{"formula": "NS2", "sg": "P42nm", "case": "under 2 GPa pressure", "xc": "HSE06+D3(BJ)", "calculated direct gap E_g,dir [eV]": 2.099}
{"formula": "AgHgKS2", "sg": "C2/m", "case": "+3% equibiaxial strain in (010), other strain components zero", "xc": "GW (G0W0@HSE06)", "calculated direct gap E_g,dir [eV]": 1.489}
{"formula": "Ga2SSe2", "sg": "C2/m", "xc": "CAM-B3LYP", "calculated direct gap E_g,dir [eV]": 3.796}
{"formula": "GaS3Sc3Se3", "sg": "R3", "case": "in the unit cell of Sc3InSe3S3", "xc": "HSE06", "calculated direct gap E_g,dir [eV]": 2.226}
{"formula": "Ca3Al3Sn2TaO14", "sg": "P321", "xc": "r2SCAN0", "calculated direct gap E_g,dir [eV]": 5.943}
{"formula": "Pb4S2SeTe", "sg": "P3m1", "xc": "HSE06", "calculated direct gap E_g,dir [eV]": 1.274}
{"formula": "Cd2S4Se3Zn5", "sg": "R3m", "xc": "optPBE-vdW", "calculated direct gap E_g,dir [eV]": 0.784}
{"formula": "Cs2PdHgBr6", "sg": "I4/mmm", "case": "-2% uniaxial strain along [100]", "xc": "DD-PBE0", "calculated direct gap E_g,dir [eV]": 2.483}
{"formula": "3R beta-CCuNS", "case": "+1.6% axial strain in the [11-20] direction", "xc": "M11-L", "calculated direct gap E_g,dir [eV]": 2.336, "expt.": "CCuNS (rhombohedral beta-CCuNS, R3m): smallest direct gap = 3.84 eV (film, UV-vis absorption)"}
{"formula": "CuFSrTe", "sg": "P4/nmm", "xc": "HSE06", "calculated direct gap E_g,dir [eV]": 2.497, "directionally averaged hole effective mass (harmonic mean) [mₑ]": 0.482}
{"formula": "KNbO6Sc2", "sg": "C2/m", "xc": "r2SCAN50", "calculated direct gap E_g,dir [eV]": 8.388}
{"formula": "Al3F4S4Sc", "sg": "P3m1", "case": "in the unit cell of Al3GaS4F4", "xc": "r2SCAN+rVV10", "calculated direct gap E_g,dir [eV]": 3.953}
{"formula": "Al4BGaSb6", "sg": "P3m1", "xc": "HSEsol", "calculated direct gap E_g,dir [eV]": 0.219}
{"formula": "AlAsIn3P2Sb", "sg": "Ima2", "xc": "PBE0", "calculated direct gap E_g,dir [eV]": 1.402}
{"formula": "Cd2MgTe7Zn4", "sg": "R3m", "xc": "AK13", "calculated direct gap E_g,dir [eV]": 1.887}
{"formula": "CdLi4N2", "sg": "C2/m", "case": "+1.2% (0001) biaxial strain", "xc": "HSE06", "calculated direct gap E_g,dir [eV]": 2.477, "directionally averaged hole effective mass (harmonic mean) [mₑ]": 1.102, "median ħω of optical transitions [eV]": 4.965}